{"formula": "Zr₂TaCo₂Si₃", "sg": "Cmc2₁, no. 36", "xc": "PET-OMat-S (machine-learned potential)", "compression modulus [GPa]": 172}
{"formula": "Ag2Cr3BiO8", "sg": "R-3m", "xc": "PBE+U", "lattice parameter a [angstrom]": 6.167, "c-axis length [angstrom]": 16.43}
{"formula": "TiCrC₂", "sg": "R3̄m, no. 166", "xc": "MACE-MPA-0 (machine-learned potential)", "mean atomic volume [Å^3/atom]": 8.9}
{"formula": "Nb₃AlC₂", "sg": "P6₃/mmc, no. 194", "case": "(0001) biaxial strain, ε = -1%", "xc": "r2SCAN", "strain perpendicular to the (0001) plane [%]": 0.766}
{"formula": "In₃P₂As", "sg": "P3m1, no. 156", "case": "(0001) biaxial strain, ε = +0.75%", "xc": "SCAN", "mean atomic volume [Å^3/atom]": 26.7}
{"formula": "FeCo₅Pd₂", "sg": "P3m1, no. 156", "xc": "PBEsol", "electronic density of states near the Fermi level (within about 0.2 eV) [states/eV per atom]": 0.893, "spin polarization near the Fermi level [%]": -54.52, "largest single-site spin moment (m_max) [Bohr magnetons]": 2.607}
{"formula": "MoReS₄", "case": "two-dimensional structure, +1.6% equibiaxial in-plane strain", "xc": "LDA+SOC", "vacuum work function [eV]": 4.72}
{"formula": "Ag₂IBr", "sg": "P4/mmm, no. 123", "xc": "GFN1-xTB (tight binding)", "mean atomic volume [Å^3/atom]": 27.1}
{"formula": "NiZn", "sg": "P4/mmm, no. 123", "case": "at the lattice parameters of PdZn", "xc": "RPBE", "electronic density of states near the Fermi level (within about 0.2 eV) [states/eV per atom]": 0.405, "mean carrier speed at the Fermi energy [10⁵ m/s]": 6.243, "Voigt–Reuss–Hill shear modulus [GPa]": 32.64, "largest single-site spin moment (m_max) [Bohr magnetons]": 0.000, "transverse elastic wave velocity in the polycrystal [km/s]": 2.170, "Debye temperature Θ_D from the average sound velocity [K]": 292.4}
{"formula": "BaFe₂TiO₆", "sg": "R3, no. 146", "case": "+2% axial strain along [0001] at fixed cross-section", "xc": "r2SCAN", "mean nearest-neighbour (NN) spacing [angstrom]": 2.018, "shortest O nearest-neighbour distance [angstrom]": 1.924, "longest O–neighbour distance in the first coordination sphere [angstrom]": 2.213}
{"formula": "CuGe₂ZrO₅", "sg": "P3m1, no. 156", "xc": "rev-vdW-DF2", "ΔE_f [eV/atom]": -1.66}
{"formula": "aluminium (Al)", "sg": "Fm3̄m, no. 225", "experimental value": "volume = 16.60 Å³/atom (diffraction)", "xc": "CHGNet 0.3.0 (machine-learned potential)", "mean atomic volume [Å^3/atom]": 16.5}
{"formula": "Al₃Sb₂Bi", "sg": "I4̄m2, no. 119", "xc": "PBE", "hole conductivity effective mass (directional harmonic mean) [m0]": 0.096, "Voigt–Reuss–Hill shear modulus [GPa]": 26.79, "Young's modulus (Voigt–Reuss–Hill average) [GPa]": 67.26, "elastic modulus C11 [GPa]": 86.76, "elastic modulus C12 [GPa]": 17.78}
{"formula": "Mg₅S₃Se₂", "sg": "R3m, no. 160", "xc": "PET-MAD-S 1.6 (machine-learned potential)", "Voigt–Reuss–Hill shear modulus [GPa]": 19.70, "Young's modulus (Voigt–Reuss–Hill average) [GPa]": 52.60, "elastic modulus C11 [GPa]": 86.29, "elastic modulus C12 [GPa]": 39.61, "elastic modulus C13 [GPa]": 33.46, "elastic modulus C33 [GPa]": 92.10}
{"formula": "GeSiN2O", "sg": "Cm", "xc": "r2SCAN", "mean atomic volume [Å^3/atom]": 12.8}
{"formula": "WMo7N8", "sg": "P2/m", "case": "+3% uniaxial strain along [100]", "xc": "MACE-MPA-0 (machine-learned potential)", "mean atomic volume [Å^3/atom]": 10.1}
{"formula": "LiAg₃O₂", "sg": "Pn3̄m, no. 224", "xc": "r2SCAN", "electronic density of states near the Fermi level (within about 0.4 eV) [states/eV per atom]": 0.476}
{"formula": "CaZnO₂", "sg": "R3m, no. 160", "xc": "r2SCAN", "hole conductivity effective mass (directional harmonic mean) [m0]": 1.468}
{"formula": "Ti₂N₂O", "sg": "Cmc2₁, no. 36", "xc": "RPBE", "ΔE_f [eV/atom]": -1.72}
{"formula": "TiSnS₄", "case": "two-dimensional structure", "xc": "PBE", "ionization potential [eV]": 6.41}
{"formula": "V₂GeO₄F₂", "sg": "Pnma, no. 62", "case": "(100) biaxial strain, ε = -2%", "xc": "PET-OMat-S (machine-learned potential)", "E(ε) − E(0) [meV/atom]": 4.562, "average of the two in-plane principal stresses (tension taken as positive) [GPa]": -3.157}
{"formula": "Zn₇S₄Se₃", "sg": "R3m, no. 160", "case": "(0001) biaxial strain, ε = -2.4%", "xc": "optB88-vdW", "mean atomic volume [Å^3/atom]": 21.2}
{"formula": "cadmium difluoride (CdF₂)", "sg": "P3₁21, no. 152", "xc": "PET-MAD-S 1.6 (machine-learned potential)", "relative energy vs. the P6222 polymorph [meV/atom]": -171.8}
{"formula": "GdYTe₂", "sg": "P6̄m2, no. 187", "case": "(112̄0) biaxial strain, ε = +2.4%", "xc": "SevenNet-l3i5 (machine-learned potential)", "mean atomic volume [Å^3/atom]": 30.9}